[PBEsol] monoclinic Ga₄Al₂As₅Sb (Pm, no. 6), Te(Sb), 1 in 4: a = 7.077 Å, unit cell dimension b = 4.076 Å, lattice parameter c = 9.940 Å, avg. dopant–NN distance (4 neighbors) = 2.693 Å, relative change in volume per atom = 0.824 %
[HSE06@PBE] tetragonal NaLaO₂ (I4₁/amd, no. 141), (001) face, 8.5 Å film: calculated lowest direct bandgap = 3.302 eV
[LDA] monoclinic Sc₃In₂N₅ (C2/m, no. 12), (100) face, 9.2 Å film (remark: doubtful: it includes the strain energy of another functional's geometry): surface energy σ = 2.6 J m⁻²
[r²SCAN+D3(BJ)] PdTiMoS6 (Cm), Se substituting for S (site 4 of 6), 1 in 18: DOS near E_F (about ±0.4 eV) = 0.208 states/eV per atom
[PET-OMat-S (machine-learned potential)] orthorhombic Zr₄CrN₅ (Immm, no. 71): lowest optical phonon frequency at Γ (imaginary shown as negative) = 115.0 cm-1
[PBE0@PBE] vacancy-ordered double perovskite Rb₂SnBr₆: calculated lowest direct bandgap = 3.051 eV
[PBEsol] hcp Al (P63/mmc), (0001) surface, 7.0 Å film (remark: doubtful): DOS near E_F (about ±0.2 eV) = 0.304 states/eV per atom
[PBEsol] Zr10Sn7 (P-31m), Pb substituting for Sn (6-fold site), 1 in 14: substitution energy E_sub = 0.8 eV
[PBE] monoclinic LiAg₃Br₄ (C2/m, no. 12), (010) face, 8.2 Å film: calculated lowest direct bandgap = 2.018 eV
[PET-OMat-S (machine-learned potential)] orthorhombic Ga₂AlAs₃ (Imm2, no. 44): volume per atom = 24 Å3/atom
[PBEsol] cubic CuAg₃ (Pm3̄m, no. 221): DOS near E_F (about ±0.4 eV) = 0.294 states/eV per atom, modulus of rigidity (Hill average) = 43.34 GPa, E_VRH = 116.9 GPa, mixing enthalpy (reference states: Ag and Cu, both in space group Fm3̄m) = 75.60 meV per atom, ν (Hill average) = 0.349, isotropic aggregate V_P = 4.231 km/s
[PBEsol] monoclinic ZrO₂: calculated lowest direct bandgap = 3.643 eV [experimental value: smallest direct gap = 5.3 eV (monoclinic, electron energy loss spectroscopy)]
[PET-MAD-S 1.6 (machine-learned potential)] η-AuSn₄ (Ccce, no. 68): volume per atom = 26 Å3/atom [experimental value: AuSn4 (Aea2): volume = 24.84 Å³/atom (diffraction)]
[PBE] BiScSb2Se2Te4 (Pm): average nearest-neighbor distance around Sb (CN = 6) = 3.056 Å, average nearest-neighbor distance around Sc (CN = 6) = 2.910 Å
[PBEsol] CuPt-ordered Ga₂AsSb, (112̄0) face, 8.3 Å film: VBM depth below vacuum = 4.7 eV
[rev-vdW-DF2] LaTe₃, Vac(Te)⁰ (4-fold site) in a sheet, 32-atom cell: work function = 5.5 eV
[PBEsol] monoclinic CoCu (P2/m, no. 10), (001) face, 18.2 Å film: calculated electronic band gap = 0.0 eV
[rSCAN] trigonal Ti₂HfCN₂ (P3̄m1, no. 164): DOS near E_F (about ±0.4 eV) = 0.316 states/eV per atom
[PET-OMAD-S+D3(BJ) (machine-learned potential)] rhombohedral ZnSnBr₆ (R3, no. 146): volume per atom = 27 Å3/atom
[LAK] monoclinic Ta₃Ti₂C₅ (C2/m, no. 12): DOS near E_F (about ±0.4 eV) = 0.272 states/eV per atom
[PBE+D3(BJ)] monoclinic ScNbS₄ (P2/m, no. 10): a = 5.543 Å, unit cell dimension b = 3.485 Å, lattice parameter c = 6.134 Å, density ρ = 3.729 g/cm^3, average nearest-neighbor distance = 2.457 Å, lattice angle β of the conventional cell = 90.05 °
[PET-OMAD-S+D3(BJ) (machine-learned potential)] monoclinic ZnTa₂O₆ (C2, no. 5), (001) face, 5.8 Å film: surface energy σ = 1.6 J m⁻²
[PBE] orthorhombic CoNiGeSi (Pmm2, no. 25): aggregate shear-wave velocity V_S = 2.582 km/s, elastic Debye temperature θ_D = 375.5 K
[optB86b-vdW] rock-salt ZrN (Fm3̄m, no. 225), (001) face, 15.9 Å film (remark: doubtful: it includes the strain energy of another functional's geometry): surface energy σ = 1.8 J m⁻²
[PBE0] trigonal Ge₅Si (P3m1, no. 156), P(Si), 1 in 4 (remark: doubtful): net spin magnetic moment per cell = 0.000 Bohr magnetons, maximum local spin moment = 0.000 Bohr magnetons
[HSE06@PBE] trigonal CdHgZnS₃ (P3m1, no. 156), (112̄0) face, 6.1 Å film: calculated electronic band gap = 2.5 eV
[HSE03] monoclinic GeSi₂N₄ (P2₁/m, no. 11): calculated lowest direct bandgap = 5.230 eV
[PBEsol] defect chalcopyrite ZnIn₂Se₄, under +0.75% of biaxial strain in the (001) plane: a = 5.718 Å, lattice parameter c = 11.41 Å [experimental value: unstrained ZnIn2Se4 (defect chalcopyrite, I-4): a = 5.711, c = 11.42 Å (298 K)]
[PBE] rhombohedral HfTaC₂ (R3̄m, no. 166), Vac(C)⁰, 28-atom cell, from the pure elements (remark: doubtful: it includes the strain energy of another functional's geometry): formation energy = 1.1 eV
[LDA] orthorhombic Sb₂Se₃ (Pnma, no. 62), 2D form, 1 layer: electron affinity = 4.6 eV [experimental value: Sb2Se3 (Pnma): electron affinity = 4.15 eV]
[rSCAN] trigonal NbS₂ (P3̄m1, no. 164), 2D form, 3 layers: calculated electronic band gap = 0.0 eV [experimental value: bulk NbS2 (phase not stated): band gap = 0 eV (a metal, no gap)]
[r²SCAN+D3(BJ)] monoclinic Mo₂S₃Te (Cm, no. 8), 2D form, 1 layer: hole effective mass (harmonic mean over directions) = 3.484 m_e